First-principles data

HISS gives the (010) surface of Nb3Mo2Ru (Cmmm) (6.7 Å film) (remark: doubtful: it includes the strain energy of another functional's geometry) a specific surface energy of 3.14 J m⁻². N12 gives a neutral As vacancy (next to 5 Sc and 1 Ti) in Sc4TiAs5 (I4/m) (40-atom cell) a near-Fermi-level density of states (DOS, window half-width ≈ 0.4 eV) of 0.416 states/eV per atom. DSH predicts that a neutral vacancy on the O sublattice (v_{O}) (site 7 of 10) in NbO10TaV2 (P1) (28-atom cell) has a calculated widest DOS gap near the Fermi level EF of 4.202 eV, a calculated HOMO-LUMO gap of 4.202 eV, a total spin moment per cell of 2 Bohr magnetons and a largest local magnetic moment (spin contribution) of 0.850 Bohr magnetons. PBEsol predicts that Ge2Sc3 (R-3) has a near-Fermi-level density of states (DOS, window half-width ≈ 0.4 eV) of 0.789 states/eV per atom. PBE0 gives YSc2InN4 (C2/m) a calculated band-gap energy of 2.69 eV. PET-OMat-S (machine-learned potential) predicts that pyrite-type palladium diselenide has an average volume per atom of 20.6 A^3/atom. Experiment gives PdSe2 (Pbca) a volume of 21.20 Å³/atom (diffraction). HSE06+D3(BJ) gives a two-dimensional structure of Mo5S7SeTe2 (Cm) (1 layer) a calculated min. direct gap of 1.973 eV. r2SCAN+rVV10 predicts that a (100) slab of BaFeMnP2 (I-4m2) (5.7 Å film) has a WF of 3.24 eV. r2SCAN predicts that a Zn substitutional on Al (ZnAl) (next to 2 Co and 6 Ru) in Al3CoRu2 (Fmmm) (1 in 12) has a near-Fermi-level density of states (DOS, window half-width ≈ 0.4 eV) of 0.661 states/eV per atom. mBEEF gives a (101) slab of Bi2CuY (P4/nmm) (8.1 Å film) a WF of 4.14 eV. r2SCAN+SOC gives an Ir substitutional on Nb (IrNb) in a sheet of Nb2PdTe6 (1 in 6) a near-Fermi-level density of states (DOS, window half-width ≈ 0.4 eV) of 0.294 states/eV per atom. TASK gives a Fe substitutional on Pb (FePb) in alpha-lead dioxide (Pbcn) (1 in 8) (remark: doubtful: the moment doesn't fit the electron count, so bands are partly filled on this k-mesh) a total spin moment per cell of 3.695 Bohr magnetons and a largest local magnetic moment (spin contribution) of 3.292 Bohr magnetons. HSE06 gives a Rh substitutional on Ti (RhTi) in rutile titanium dioxide (P4_2/mnm) (1 in 16) (remark: doubtful) a calculated widest DOS gap near the Fermi level EF of 1.525 eV. Experimentally, undoped TiO2 (rutile, P42/mnm) has a band gap of 3.0 eV (bulk). LDA gives a (0001) slab of Mo3RbSe3 (P6_3/m) (6.7 Å film) a WF of 4.40 eV. HSE06 gives the (10-10) surface of Mg3Y3IrPt2 (P-62m) (12.6 Å film) a calculated band-gap energy of 0.00 eV. r2SCAN+SOC predicts that the neutral Bi self-interstitial (Bi_{i}) in BiCoCuSn (P3m1) (36-atom cell, from the pure elements) (remark: doubtful: it includes the strain energy of another functional's geometry) has an E_f of 2.52 eV.